First-principles data

formula, symmetry, system, observed, functional, result
RbRe2O6, "Fd-3m, #227", -, -, PET-OMat-S (machine-learned potential), bulk modulus 122 GPa
PtCuAl2, "P21, #4", -, -, PBEsol, average volume per atom 13.9 Å3/atom
NaCuO, I4/mmm, -3% uniaxial strain along [100], unstrained NaCuO (I4/mmm): volume 15.27 Å³/atom (diffraction), CHGNet 0.3.0+D3(BJ) (machine-learned potential), average volume per atom 14.6 Å3/atom
HfZr3Se8, "P-4m2, #115", -, -, PBE, harmonic mean of the directional hole effective masses 0.268 m0